Task: estimate the rVV10 result for C4H8N10O8 (No. 2) (-0.8% isotropic strain within the (010) plane).
Answer: volume 9.6 Å³ per atom
Measurements on unstrained C4H8N10O8 (P-1) find a volume of 9.79 Å³/atom (296 K, diffraction).

Q: What does PET-OMat-S (machine-learned potential) give for Co3Cu3Sn2 (No. 38)?
A: The volume is 13.5 Å³ per atom.

Q: What does rVV10 give for C7H4BrNS (No. 4)?
A: The volume is 12.3 Å³ per atom.

Q: What does SevenNet-l3i5 (machine-learned potential) give for Ba2GeSnZn2 (No. 187)?
A: The volume is 30.5 Å³ per atom.